Calculated properties

Calculations on Ba2MnVO6 (space group P4/mmm, #123) with AM05+U yield a computed band gap of 0.00 eV.
With rev-vdW-DF2, we obtain for 1T-SnSe2 (space group P-3m1, #164) (+2% strain along [1-100], no Poisson relaxation) a lowest optical phonon at the zone centre (negative if imaginary) of 118.4 cm⁻¹.
Calculations on WC-type NbN (biaxial ε_∥ = -1.5%, (0001) plane) with MACE-MPA-0 (machine-learned potential) yield an energy relative to the unstrained cell of 12.22 meV/atom and a mean in-plane stress, positive in tension of -12.26 GPa.
Calculations on ScAlO3 (space group Cm, #8) (biaxial ε_∥ = +2%, (100) plane) with rigid-ion Morse (force field) yield an energy relative to the unstrained cell of 4.310 meV/atom and a mean in-plane stress, positive in tension of 2.515 GPa.
Calculations on ZrGa3 (space group I4/mmm, #139) with r2SCAN yield a lowest optical phonon at the zone centre (negative if imaginary) of 54.16 cm⁻¹.
With PBE, we obtain for WSi2C3 (space group P3m1) a density of states within about 0.2 eV of the Fermi level of 0.267 states/eV per atom, a Drude plasma energy (mean over directions) of 2.760 eV, a Drude plasma energy (in the basal plane) of 3.142 eV, a Drude plasma energy (along c) of 1.767 eV, a resistivity times mean free path, ρλ (mean over directions) of 23.87 10⁻¹⁶ Ω m² and a resistivity times mean free path, ρλ (in the basal plane) of 18.68 10⁻¹⁶ Ω m².
With PBE, we obtain for a sheet of Fe2AsCl (+0.8% uniaxial strain along a shortest lattice vector) a net magnetic moment of 1.17 μB/atom.
As measured, TaTe4 (P4cc) has a volume of 28.89 Å³/atom (diffraction). Calculations on TaTe4 (space group P4/mcc) with PBE yield a volume of 30.3 Å³/atom.
With PBEsol, we obtain for TiSiC2 (space group P3m1, #156) (at 6 gigapascals) a mean electron effective mass of 0.89 m_e.
With PBE+U, we obtain for ZnVCrO4 (space group Imma, #74) a formation energy of -2.31 eV/atom.
With LDA, we obtain for vacancy-ordered double perovskite Cs2SnCl6 (space group Fm-3m, #225) (uniaxial strain ε = +1.6% along [001]) (remark: doubtful) a hole mass (harmonic mean over directions) of 1.300 m_e.
Calculations on PdNiAuZn (space group F-43m, #216) with PBE yield a density of states within about 0.4 eV of the Fermi level of 0.655 states/eV per atom.
With optB88-vdW, we obtain for Pt5HgP (space group P4/mmm, #123) (biaxial ε_∥ = +2.4%, (001) plane) a density of states within about 0.2 eV of the Fermi level of 0.581 states/eV per atom.
With PBE, we obtain for AgCu2Sn (space group F-43m) (on the lattice of AgCu2Ga) a computed band gap of 0.00 eV.
Calculations on HgSiNAs (space group P3m1) with LDA yield a volume of 18.0 Å³/atom.
Calculations on Mn3AuZn4 (space group Cmmm, #65) with SevenNet-l3i5 (machine-learned potential) yield a shear modulus (Hill average) of 27.02 GPa, a Young's modulus (Hill average) of 73.85 GPa, a Poisson's ratio (Hill average) of 0.366, a longitudinal speed of sound in a polycrystal of 3.798 km/s, a transverse speed of sound in a polycrystal of 1.744 km/s and an elastic Debye temperature of 239.6 K.
With PBE, we obtain for Sn2CGe (space group P3m1, #156) (remark: without LO-TO splitting) a highest zone-center phonon frequency of 584 cm-1.
Experimentally, MgZn2O3 (alloy, P63mc) has a band gap of 3.99 eV (film, optical transmission). Calculations on MgZn2O3 (space group P3m1, #156) with GW (G₀W₀@PBE) yield a computed smallest direct gap of 2.597 eV.
With PBE+D3(BJ), we obtain for Ga2NP (space group P-6m2, #187) a volume of 19.4 Å³/atom.
With PBE0@PBE, we obtain for SnGe2SiO8 (space group Pmmm, #47) (biaxial ε_∥ = +0.75%, (001) plane) a computed band gap of 3.70 eV.
Calculations on TiSi3O8 (space group P-4m2, #115) (uniaxial strain ε = -1% along [001]) with rigid-ion Morse (force field) yield an energy relative to the unstrained cell of 0.389 meV/atom and a uniaxial stress, positive in tension of -0.661 GPa.
Calculations on InGa3As3Sb (space group Cm, #8) with LDA yield a computed band gap of 0.00 eV.
When MgSiO3 (orthorhombic perovskite, Pnma) is measured, the shear modulus is 184 GPa. When MgSiO3 (phase not stated) is measured, the Young's modulus is 90 GPa (ceramic). With PBE, we obtain for LiNbO3-type MgSiO3 a hole mass (harmonic mean over directions) of 1.825 m_e, a shear modulus (Hill average) of 137.6 GPa, a Young's modulus (Hill average) of 339.8 GPa, an elastic constant C11 of 445.7 GPa and an elastic constant C12 of 148.1 GPa.
Calculations on Cu3TeS3Cl (space group R3m, #160) ((0001) in-plane biaxial strain of +3%, no out-of-plane cell relaxation) with PBEsol yield a mean electron effective mass of 0.33 m_e.